Ga4P2AsSb (space group I-4), +1.6% biaxial strain in the (110) plane, other dimensions held by GGA-PBEsol -> CBM effective mass 0.04 m_e
trigonal Al2PAs (space group #156), +1% biaxial strain in the (0001) plane by DFT-LDA -> total (electronic + ionic) dielectric constant 11.1
tetragonal SiGeO4 (space group #109), -1% uniaxial strain along [001] by PBEsol+D3(BJ) -> strain energy 1.501 meV atom⁻¹, tension-positive uniaxial stress -5.473 GPa
tetragonal KScZr2O6 (space group #123) by GGA-PBEsol -> calculated smallest valence-to-conduction band gap at the same k-point 1.972 eV
trigonal palladium ditelluride (space group #164), +3.6% biaxial strain in the (0001) plane by GGA-PBEsol -> strain perpendicular to the (0001) plane -4.298 %
monoclinic ZrTa2C3 (space group #12), +2.25% biaxial strain in the (001) plane, other dimensions held by GGA-PBEsol -> average nearest-neighbor distance ⟨dNN⟩ 2.266 Å, min. Ta–1NN distance 2.243 Å, longest Ta–neighbour distance in the first coordination sphere 2.298 Å
orthorhombic P2TeO8 (space group #58), started as P21/c by r²SCAN (remark: doubtful: it includes the strain energy of another functional's geometry) -> ΔHf -1.69 eV/atom
tin diselenide, two-dimensional structure, +2% biaxial strain in its plane by GGA-PBE -> VBM depth below vacuum 6.21 eV
monoclinic Cs4Fe2O5 (space group #15) by PBE+U -> net magnetization 0.00 Bohr magnetons per atom
rhombohedral LiBiSe3 (space group #167) by MACE-MPA-0 (machine-learned potential) (remark: doubtful: it relaxed to a cell whose proportions differ from the given one's by over 8%) -> lowest zone-centre optic mode frequency (negative when imaginary) -69.99 cm-1
trigonal MgCdSSe (space group #156), +3.6% uniaxial strain along [11-20] by GLLB-SC -> CBM effective mass 0.21 m_e
trigonal Sn2GeSi (space group #156), at 4.5 GPa by GGA-PBE -> volume per atom 26.7 Å³/atom
orthorhombic PbSnO2 (space group #36), at 4.5 GPa by rVV10 -> volume per atom 17.1 Å³/atom
orthorhombic KNaAgI3 (space group #25) by HSE06@PBE -> calculated smallest valence-to-conduction band gap at the same k-point 3.441 eV
cubic CoFe (space group #221) by GGA-PBEsol -> volume per atom 10.9 Å³/atom; vs measured: volume 11.66 Å³/atom (diffraction)
Sn3GeTe4, two-dimensional structure by HSE06@PBE -> calculated smallest valence-to-conduction band gap at the same k-point 0.956 eV